Relaxed structures from a DFT study of interstitial Fe in InSb (F-43m)

They can include metastable forms and reference structures, such as a clean host or a free molecule. Learned potentials proposed many of the starting structures, and made any amorphous part.

A periodic cell (1 Fe, 27 In and 27 Sb atoms, charge -1, net moment 3 μB), relaxed in DD-RSH-CAM with forces of up to 0.18 eV/Å left:
55
Lattice="9.7811 0 -9.7811 0 9.7811 -9.7811 9.7811 9.7811 0" pbc="T T T"
Sb 14.728 14.652 -17.955
Sb 11.435 11.428 -17.948
Sb 17.945 17.941 -17.942
In 9.792 6.54 -16.3
In 13.047 9.805 -16.296
Sb 11.392 14.585 -14.771
Sb 11.425 8.166 -14.667
Sb 8.109 11.391 -14.688
Sb 14.729 11.39 -14.672
Sb 17.946 14.678 -14.687
Sb 14.633 17.922 -14.748
Fe 12.84 16.339 -13.173
In 9.779 9.805 -13.062
In 13.042 12.977 -13.087
In 16.304 16.332 -13.086
In 13.062 6.545 -13.025
In 6.527 13.016 -13.019
In 9.793 16.22 -12.991
In 13.04 19.477 -12.996
Sb 14.61 14.741 -11.457
Sb 11.428 4.905 -11.407
Sb 8.149 8.169 -11.437
Sb 14.691 8.172 -11.39
Sb 4.894 11.372 -11.41
Sb 11.411 11.412 -11.411
Sb 17.922 11.475 -11.406
Sb 8.149 14.634 -11.368
Sb 11.366 17.955 -11.292
In 9.779 6.542 -9.797
In 6.548 9.781 -9.765
In 13.061 9.816 -9.779
In 3.289 13.044 -9.796
In 9.8 13.024 -9.755
In 16.25 13.09 -9.82
In 6.539 16.304 -9.787
In 9.697 0.075 -9.729
In 3.267 6.535 -9.685
Sb 8.127 4.936 -8.173
Sb 11.409 8.188 -8.178
Sb 14.678 11.458 -8.152
Sb 4.927 8.17 -8.106
Sb 8.194 11.38 -8.121
Sb 11.416 14.647 -8.101
In 9.698 3.183 -6.596
In 13.005 6.459 -6.649
In 16.311 9.77 -6.604
In 3.273 3.243 -6.466
In 6.555 6.538 -6.465
In 9.807 9.757 -6.473
In 6.553 13.022 -6.53
Sb 4.909 4.894 -4.856
Sb 8.207 8.134 -4.817
Sb 11.437 11.382 -4.837
In 0.015 3.277 -3.263
In 6.559 9.776 -3.232

A periodic cell (1 Fe, 27 In and 27 Sb atoms, charge +4, net moment 4 μB), relaxed in DD-RSH-CAM with forces of up to 0.12 eV/Å left:
55
Lattice="9.7811 0 -9.7811 0 9.7811 -9.7811 9.7811 9.7811 0" pbc="T T T"
Sb 14.739 14.718 -17.954
Sb 11.47 11.441 -17.871
Sb 17.989 17.974 -17.85
Fe 13.12 13.155 -16.244
Sb 14.688 11.405 -14.656
Sb 11.417 8.123 -14.62
Sb 8.159 11.399 -14.62
Sb 11.393 14.704 -14.616
Sb 17.96 14.69 -14.623
Sb 14.71 17.935 -14.63
In 6.558 6.566 -13.003
In 9.809 9.809 -13.016
In 16.399 9.803 -12.953
In 6.545 13.083 -13.016
In 13.046 13.073 -12.929
Sb 11.422 4.922 -11.391
Sb 8.177 8.17 -11.382
Sb 14.666 8.189 -11.395
Sb 4.938 11.402 -11.401
Sb 11.412 11.4 -11.37
Sb 17.976 11.487 -11.367
Sb 8.18 14.675 -11.39
Sb 14.715 14.689 -11.384
Sb 11.49 17.967 -11.363
In 9.791 0.029 -9.778
In 9.802 6.57 -9.759
In 6.544 9.813 -9.753
In 9.807 13.081 -9.756
In 6.523 3.294 -9.731
In 3.28 6.522 -9.748
In 13.062 9.828 -9.735
Sb 8.168 4.918 -8.145
Sb 4.935 8.126 -8.149
Sb 11.423 8.166 -8.137
Sb 8.188 11.405 -8.149
Sb 14.688 11.421 -8.112
Sb 11.436 14.661 -8.123
In 6.524 0.041 -6.482
In 3.288 3.299 -6.49
In 9.706 3.298 -6.475
In 0.034 6.523 -6.495
In 6.542 6.538 -6.486
In 13.065 6.609 -6.497
In 3.289 9.685 -6.489
In 9.825 9.834 -6.502
In 6.63 13.079 -6.514
Sb 4.919 4.888 -4.865
Sb 8.166 8.186 -4.907
Sb 11.447 11.421 -4.87
In 3.297 0.043 -3.254
In 0.053 3.298 -3.252
In 3.307 6.538 -3.234
In 9.743 6.665 -3.156
In 3.309 3.304 -0.066
In 6.647 6.673 -0.045

A periodic cell (27 In and 27 Sb atoms), relaxed in HSE06:
54
Lattice="9.7811 0 -9.7811 0 9.7811 -9.7811 9.7811 9.7811 0" pbc="T T T"
Sb 11.389 11.413 -17.944
Sb 14.67 14.667 -17.946
Sb 17.913 17.925 -17.932
In 13.028 9.788 -16.311
In 16.266 19.527 -16.294
Sb 11.405 8.157 -14.675
Sb 8.121 11.389 -14.683
Sb 14.667 11.415 -14.686
Sb 11.384 14.655 -14.688
Sb 17.932 14.681 -14.684
Sb 14.635 17.905 -14.654
In 13.032 13.041 -13.055
In 6.527 6.518 -13.039
In 13.042 6.534 -13.042
In 3.249 9.784 -13.023
In 9.772 9.788 -13.046
In 16.293 9.786 -13.049
In 6.519 13.036 -13.041
In 9.787 16.297 -13.038
Sb 11.406 4.898 -11.419
Sb 8.147 8.154 -11.412
Sb 14.669 8.159 -11.412
Sb 4.892 11.409 -11.406
Sb 11.409 11.408 -11.415
Sb 17.915 11.432 -11.429
Sb 8.152 14.659 -11.412
Sb 14.652 14.68 -11.423
Sb 11.389 17.942 -11.4
In 13.031 3.262 -9.79
In 3.255 6.535 -9.782
In 9.777 6.522 -9.781
In 6.526 9.784 -9.771
In 13.037 9.784 -9.777
In 19.523 9.795 -9.786
In 9.791 13.041 -9.774
In 16.279 13.046 -9.79
Sb 8.131 4.892 -8.165
Sb 11.408 8.148 -8.151
Sb 4.888 8.155 -8.147
Sb 8.159 11.409 -8.146
Sb 14.668 11.406 -8.149
Sb 11.422 14.672 -8.147
In 9.741 3.245 -6.534
In 3.269 3.259 -6.515
In 0.008 6.527 -6.53
In 6.515 6.522 -6.514
In 13.028 6.497 -6.53
In 9.785 9.776 -6.511
In 6.524 13.045 -6.529
Sb 4.887 4.892 -4.882
Sb 8.148 8.15 -4.885
Sb 11.415 11.414 -4.89
In 0.001 3.273 -3.274
In 6.52 6.515 -0.016
